With r2SCAN, we obtain for Lu3GeS2 [P-3m1] a near-Fermi-level density of states (DOS, window half-width ≈ 0.2 eV) of 0.254 states/eV per atom, an isotropically averaged Drude plasma energy of 4.115 eV, an ab-plane unscreened plasma frequency of 4.320 eV, a c-axis Drude plasma frequency of 3.669 eV, a ρ × λ (directional average) of 21.48 10⁻¹⁶ Ω m² and an in-plane ρλ product of 19.48 10⁻¹⁶ Ω m².
Calculations on half-Heusler NbRuSb with PBEsol yield a frequency of the lowest Γ-point optical mode (negative values denote imaginary frequencies) of 188.6 1/cm, a mean high-frequency relative permittivity of 22.59, a directionally averaged lattice thermal conductivity κL at 300 K of 22.48 W m-1 K-1, an orientation-averaged phonon thermal conductivity at 300 K for isotopically pure material of 23.18 W m-1 K-1, a long-wavelength index of refraction (isotropic average) of 4.752 and an optical anisotropy Δn (ne − no) of 0.000.
Calculations on WMoRu4Rh2 [Amm2] with LDA yield a near-Fermi-level density of states (DOS, window half-width ≈ 0.2 eV) of 0.641 states/eV per atom.
With SevenNet-0 (machine-learned potential), we obtain for LaY4Si2O12 [C2/m] an atomic volume of 12.9 Å³ per atom.
Experiment gives unstrained MnB2 (P6/mmm) a volume of 7.93 Å³/atom (diffraction). Calculations on AlB2-type manganese diboride (uniaxial [1-100] strain of -0.75%) with r2SCAN yield an atomic volume of 7.8 Å³ per atom.
Calculations on HfV2N [P4/nmm] (on the lattice of HfTa2N) with r2SCAN (remark: doubtful: two programs disagree under PBEsol) yield a largest atomic spin magnetic moment of 1.905 μ_B.
Calculations on RhPdAs [F-43m] with AM05 yield a theoretical bandgap energy of 0.00 eV.
Calculations on MgCd3Rh4Ge2 [Cm] with r2SCAN yield an enthalpy of formation of -0.35 eV/atom.